DFT results

When orthorhombic silicon phosphide is calculated with BEEF-vdW, the lattice constant a is 3.533 Å, the lattice constant b is 20.599 Å and the lattice constant c is 14.762 Å. Experiment gives it a = 3.526, b = 20.563, c = 13.666 Å (293 K, diffraction, on the paper's own axes). We ran BLYP on barium manganese arsenide (#139) and found that its calculated band gap is 0.28 eV. Experimentally, it has a band gap of 0.86 eV (single crystal, infrared transmission). We ran OFR2 on rock-salt ZrN (Fm-3m) and found that its isotropic shear modulus is 158 GPa, its isotropic Young's modulus is 394 GPa, its isotropic Poisson's ratio is 0.243, its elastic constant C11 is 561 GPa, its elastic constant C12 is 102 GPa and its elastic constant C13 is 102 GPa. Experiment gives ZrN (Fm-3m) a shear modulus of 157 GPa (cubic rocksalt), a Young's modulus of 510 GPa (fcc), a Poisson's ratio of 0.25, a C11 of 471 GPa (295 K, neutron scattering) and a C12 of 88 GPa (rock salt). We ran r²SCAN with independent particles and HSE06's gap, where absorption reaches 1 per μm on rock-salt sodium fluoride (#225) (structure relaxed at the r²SCAN level) and found that its calculated optical gap is 8.64 eV. In experiments on it, the band gap is 11.9 eV. When perovskite sodium manganese trifluoride is calculated with optB86b-vdW (remark: in its own antiferromagnetic order), the net magnetic moment is 0.00 μB per atom. We ran r²SCANh on B2 ZrRu (Pm-3m) and found that its lattice constant a is 3.255 Å. As measured, it has a = 3.253 Å (diffraction). When o-Fe₇C₃ (#62) is calculated with revPBE, the isotropic shear modulus is 90.3 GPa, the isotropic Young's modulus is 239 GPa, the isotropic Poisson's ratio is 0.325, the elastic constant C11 is 343 GPa, the elastic constant C12 is 157 GPa and the elastic constant C13 is 156 GPa. When BiMn2O5 (Pbam) is calculated with BLYP, the bulk modulus is 119 GPa. In experiments on it, the bulk modulus is 138 GPa (synchrotron powder XRD in diamond anvil cell). When TiCoSn (#216) is calculated with vdW-DF3-opt2, the formation energy is -0.34 eV per atom. We ran DFT (PBE) on Nd₁₀OSe₁₄ (#142) and found that its volume is 25.9 Å³ per atom. As measured, it has a volume of 25.10 Å³/atom (293 K, diffraction). We ran DFT (PBE) on cubic Laves phase LaRu₂ and found that its lattice constant a is 7.711 Å. Measurements on LaRu2 (Fd-3m) find a = 7.702 Å (cubic Laves phase, MgCu2 type). When triclinic copper tungstate is calculated with r²SCAN+D3, the isotropic shear modulus is 60.3 GPa, the isotropic Young's modulus is 156 GPa, the isotropic Poisson's ratio is 0.296, the elastic constant C11 is 202 GPa, the elastic constant C12 is 114 GPa and the elastic constant C13 is 112 GPa. We ran DFT (PBE) on L21-Ni₂TiAl and found that its spin moment of Ni is 0.00 μB. When TlHgCl₃ (#62) is calculated with r²SCAN+D3 (remark: D3 may have made this false), the lattice constant a is 9.060 Å, the lattice constant b is 4.314 Å and the lattice constant c is 14.138 Å. In the lab, TlHgCl3 (Pnma) shows a = 9.16, b = 4.355, c = 14.04 Å (powder X-ray diffraction, on the paper's own axes). We ran HSEsol on pyrochlore La2Hf2O7 (Fd-3m) (remark: without LO-TO splitting) and found that its highest zone-center phonon frequency is 775 cm⁻¹. Experiment gives it a highest zone-centre phonon of 755 cm⁻¹ (pyrochlore, powder, highest Raman-active mode, F2g, Raman spectroscopy). We ran r²SCAN-L on phosphorus pentaselenide (#14) and found that its volume is 28.8 Å³ per atom. Measurements on it find a volume of 26.97 Å³/atom (295 K, diffraction). When cesium hexafluorohafnate (#164) is calculated with r²SCAN+D4, the highest phonon at Γ with LO-TO splitting is 582 cm⁻¹. We ran PBE+D3 on disodium octaborate (#14) and found that its volume is 10.7 Å³ per atom. Experimentally, Na2B8O13 (P21/c) has a volume of 10.60 Å³/atom (diffraction). We ran DFT (PBE) on Re3B (Cmcm) and found that its formation energy is -0.21 eV per atom. We ran RPBE on antifluorite magnesium germanide (#225) and found that its lattice constant a is 6.483 Å. Measurements on it find a = 6.39 Å. We ran RPBE on Sr₃Cu₂Sc₂O₅S₂ (#139) and found that its formation energy is -2.26 eV per atom. We ran vdW-DF-cx on D8₈ Mn₅Si₃ and found that its spin moment of Mn is 2.29 μB. As measured, Mn5Si3 (P63/mcm) has an ordered moment of 2.3 μB (for Mn, the largest of the sites' moments). We ran r²SCAN+D4 on PbCl2-type ThS2 (Pnma) and found that its volume is 22.4 Å³ per atom. In experiments on ThS2 (Pnma), the volume is 22.25 Å³/atom (diffraction). When cuprous chromite (#166) is calculated with AM05, the volume is 10.5 Å³ per atom. As measured, CuCrO2 (R-3m) has a volume of 10.91 Å³/atom (diffraction).